| formula | symmetry | system | expt. | theory | remark | result |
|---|---|---|---|---|---|---|
| PtCuAl3 | P-3m1 | - | - | SevenNet-l3i5 (machine-learned potential) | - | ΔHf -0.64 eV atom⁻¹ |
| Sr₂MnFeO₆ | P4/mmm, tetragonal | - | - | DFT-PBEsol | - | net magnetic moment μ 0.67 μB/atom |
| 3R-MoSSe | - | - | - | optB88-vdW | - | mean atomic volume 19.9 Å³ per atom |
| Cd₂HgTe₃ | I-4m2, tetragonal | biaxial ε∥ = -1.6%, (001) plane | - | PET-OMAD-S (machine-learned potential) | - | lowest ω_opt(Γ) (< 0 if imaginary) 22.26 cm-1 |
| TaCoNiAl | P4mm, tetragonal | - | - | DFT (r2SCAN) | - | density of states N(E) averaged over approximately EF ± 0.2 eV 0.641 states/eV per atom; avg. Fermi velocity vF 3.720 10⁵ m/s |
| Si4CGe3 | Amm2 | - | - | DFT-PBEsol | - | density of states N(E) averaged over approximately EF ± 0.2 eV 0.135 states/eV per atom |
| yttrium oxide | R-3c, rhombohedral | - | Y2O3 (Ia-3): formation enthalpy = -1905.3 kJ/mol, or -3.9494 eV/atom (298 K) | DFT-PBEsol | - | ΔHf -3.65 eV atom⁻¹ |
| WMo₃N₄ | P2/m, monoclinic | - | - | DFT-PBE | doubtful: it includes the strain energy of another functional's geometry | ΔHf -0.40 eV atom⁻¹ |
| Sn₄SiGe₅ | Imm2, orthorhombic | +3% biaxial strain parallel to (001), zero out-of-plane strain | - | DFT (r2SCAN) | - | mean nearest-neighbour (NN) spacing 2.622 Å; shortest Sn–X distance (X in the first shell) 2.652 Å; distance from tin to the furthest atom in its first coordination sphere 2.822 Å |
| YAlPAs | R3m | - | - | DFT (LDA) | - | computed bandgap energy 1.18 eV |
| Hf₃Ge₂SiN₈ | Pm, monoclinic | - | - | AM05 | - | computed smallest direct gap 1.984 eV |
| CoNi2Sn6 | I4/mmm | - | - | PW91 | - | mean atomic volume 20.6 Å³ per atom |
| CoFe3 | P4/mmm | - | - | rSCAN | - | density of states N(E) averaged over approximately EF ± 0.2 eV 0.346 states/eV per atom; avg. Fermi velocity vF 5.113 10⁵ m/s; spin polarization near EF -30.43 %; maximum spin magnetic moment on a single atom 2.764 Bohr magnetons |
| Hf4S5Se3 | P3m1 | - | - | DFT (LDA) | doubtful: it includes the strain energy of another functional's geometry | ΔHf -1.64 eV atom⁻¹ |
| lithium hydroxide | P4/nmm, tetragonal | - | volume = 9.08 Å³/atom (diffraction) | DFT (LDA) | - | mean atomic volume 8.0 Å³ per atom |
| Ni₃Sn₄ | C2/m, monoclinic | - | - | DFT-PBEsol | - | shortest Ni–X distance (X in the first shell) 2.517 Å; distance from nickel to the furthest atom in its first coordination sphere 2.733 Å |
| TaNbO4 | Cmmm | - | - | PET-OMat-S (machine-learned potential) | - | bulk modulus B0 231 GPa |
| HfMoCN | R3m, rhombohedral | - | - | PET-MAD-S 1.6 (machine-learned potential) | - | ΔHf -0.90 eV atom⁻¹ |
| Mn₃SO₆ | R3, rhombohedral | - | - | PBE+U | - | a-axis length 5.211 Å; cell parameter along the c axis 13.35 Å |
| VSeTe | - | isolated sheet, strained -1% along both in-plane axes | - | SevenNet-l3i5 (machine-learned potential) | - | strain energy 1.893 meV/atom; mean in-plane 2D stress (positive = tensile) -0.884 N/m |
| BeCo | Pm-3m, cubic | - | - | DFT-PBEsol | without LO-TO splitting | top zone-centre optical mode 545 cm-1 |
| HZO | P2₁/c, monoclinic | - | - | SevenNet-l3i5+D3(BJ) (machine-learned potential) | - | bulk modulus B0 210 GPa |
| CsPbSnBr5 | Fmmm | - | - | DFT-PBE | - | hole effective mass (harmonic mean over directions) 1.831 m₀ |
| A15 Ta3Au | Pm-3n | - | - | DFT (LDA) | - | density of states N(E) averaged over approximately EF ± 0.2 eV 1.349 states/eV per atom |
| Pb₄S₃Se | Pm, monoclinic | - | - | PET-OMAD-S (machine-learned potential) | doubtful | bulk modulus B0 53 GPa |
| GeSiCSn | Cm, monoclinic | biaxial ε∥ = +0.75%, (100) plane | - | DFT (LDA) | - | density of states N(E) averaged over approximately EF ± 0.2 eV 0.253 states/eV per atom; strain energy 0.950 meV/atom; mean biaxial stress (tension positive) 1.029 GPa |
| AgCu₂Al₃ | P2/m, monoclinic | shear strain of +1.5% between the [100] and [010] directions | - | DFT-PBEsol | doubtful | stress in shear 0.471 GPa |
| CsRbZrF₆ | P-3m1, trigonal | P-3m1 ordered phase, 0% dissimilar pairs | - | AM05 | doubtful: it includes the strain energy of another functional's geometry | ΔHf -3.34 eV atom⁻¹ |
| TiSSe | - | isolated sheet | - | DFT (r2SCAN) | - | work function Φ 5.49 eV |
| WMoO₄ | Cm, monoclinic | P = 1 GPa | - | PET-OMAD-S+D3(BJ) (machine-learned potential) | - | mean atomic volume 11.0 Å³ per atom |
| In2PAs | P-4m2 | - | - | DFT-PBEsol | - | a-axis length 4.231 Å; cell parameter along the c axis 5.970 Å; calculated density 5.214 g/cm^3; mean nearest-neighbour (NN) spacing 2.575 Å; shortest As–X distance (X in the first shell) 2.618 Å; distance from arsenic to the furthest atom in its first coordination sphere 2.618 Å |
| 2H-CuGaO2 | P63/mmc | - | CuGaO2 (R-3m): volume = 11.32 Å³/atom (diffraction) | DFT-PBE | - | mean atomic volume 11.6 Å³ per atom |